crystal	space group	case	theory	remark	calculated bandgap energy [eV]	lab value
orthorhombic Sc₂SbBi (100) surface	Pbcm, No. 57	8.3 Å thin film	HISS	doubtful	0.40	-
tetragonal Ti₂Pd₂Ag (100) surface	P4/mbm, No. 127	3.7 Å thin film	HSE06	-	0.00	-
tetragonal Zr₅Cu₂Al (100) surface	I4/mmm, No. 139	8.6 Å thin film	HSEsol	-	0.00	-
RhCo3Pt	R3m	(11-20) surface, 3.9 Å film	PBEsol	-	0.00	-
monoclinic Cu₂HfSSe₂ (001) surface	C2/m, No. 12	13.3 Å thin film	r2SCAN+D3(BJ)	-	0.83	-
Ti	R-3m	-	PBEsol	-	0.00	Ti (P63/mmc): band gap = 0 eV (a metal, no gap)
Ga5ScN6	Pmm2	-	r2SCANh	-	3.09	-
trigonal Co₂Ga₂Ge (101̄0) surface	P3̄m1, No. 164	10.2 Å thin film	r2SCAN	-	0.00	-